DFT results

## cubic ordered Cs0.5Rb0.5PaS3 (space group Fm-3m)
DD-r2SCANH with spin-orbit coupling results
calculated band-gap energy: 2.01 eV

## monoclinic NaBPO4F (space group P2_1)
HSE06 results
calculated band-gap energy: 7.71 eV

## monoclinic LiAsTeSe (space group Cm)
HSE06 results
calculated band-gap energy: 0.44 eV

## CsCl-type IrGa (space group Pm-3m)
PBE results
calculated band-gap energy: 0.00 eV

## K2Pb(CO3)2 (space group R-3m)
r2SCAN results
calculated band-gap energy: 3.53 eV

## cubic NaSbSe2 (space group Fd-3m)
r2SCAN+rVV10 results
calculated band-gap energy: 1.24 eV
measured: NaSbSe2 (Fm-3m): band gap 1.3 eV (298 K, approximate)

## tetragonal lithium magnesium gallium sulfide LiMg2GaS4 (space group I-4)
HSEsol results
calculated band-gap energy: 4.09 eV

## KBe2ReN4 (space group P3)
r2SCAN+rVV10 results
calculated band-gap energy: 2.45 eV

## monoclinic manganese chromium selenide MnCrSe2 (space group C2/m)
HSE06 results
calculated band-gap energy: 1.51 eV

## cubic RbClO4
DD-r2SCANH with spin-orbit coupling results
calculated band-gap energy: 10.49 eV

## tetragonal ordered Sn0.25Si0.75S2 (space group P-4)
r2SCAN results
calculated band-gap energy: 2.89 eV

## tetragonal potassium magnesium antimonide KMgSb (space group P4/nmm)
HSE06 results
calculated band-gap energy: 1.87 eV

## trigonal SrZnSbH (space group P3m1)
HSE06 results
calculated band-gap energy: 1.77 eV

## monoclinic LiGaSi2O6 (space group P2_1/c)
DD-r2SCANH with spin-orbit coupling results
calculated band-gap energy: 8.69 eV

## orthorhombic SrFeON (space group I2_12_12_1)
r2SCAN results
calculated band-gap energy: 1.46 eV

## orthorhombic TlNbTeO6 (space group Ima2)
HSE06 results
calculated band-gap energy: 4.30 eV

## NbMn2Si2 (space group I4/mmm)
r2SCAN results
calculated band-gap energy: 0.00 eV

## NaAuF6 (space group P42/mcm), no spin
PBE results
calculated band-gap energy: 1.91 eV

## orthorhombic sodium silver mercury oxide NaAgHgO2 (space group Cmcm)
r2SCAN+rVV10 results
calculated band-gap energy: 0.00 eV

## RbCuHfS3 (space group Cmcm)
DD-r2SCANH with spin-orbit coupling results
calculated band-gap energy: 1.91 eV
measured: band gap 1.7 eV (powder, diffuse reflectance)

## CeY2As3 (space group P-3m1)
r2SCAN results
calculated band-gap energy: 0.00 eV

## triclinic Cd3(AsO4)2 (space group P-1)
r2SCAN results
calculated band-gap energy: 2.26 eV

## rhombohedral silver rhenium chloride Ag2ReCl6 (space group R-3)
HSE06 results
calculated band-gap energy: 2.53 eV

## MgAu2O4 (space group I41/amd)
HSE06 results
calculated band-gap energy: 2.98 eV

## HfMoAs (space group Pnma)
r2SCAN results
calculated band-gap energy: 0.00 eV

## cubic titanium ruthenium telluride TiRuTe (space group F-43m)
HSE06 results
calculated band-gap energy: 1.67 eV

## tetragonal barium lanthanum selenide BaLa2Se4 (space group I-42d)
HSE06 results
calculated band-gap energy: 2.58 eV

## LiEuH3 (space group Pm-3m)
HSE06 results
calculated band-gap energy: 0.73 eV

## Rb2Sr2U2O9 (space group P-3m1)
r2SCANh results
calculated band-gap energy: 3.25 eV

## tetragonal Er3Au intermetallic (space group P4_2/n)
r2SCAN results
remark: 4f levels left out
calculated band-gap energy: 0.00 eV

## monoclinic RbSc(SO4)2 (space group C2/m)
an optimally tuned hybrid with spin-orbit coupling results
calculated band-gap energy: 9.16 eV

## hexagonal Bi2Ge2Te5
HSE06 results
calculated band-gap energy: 1.04 eV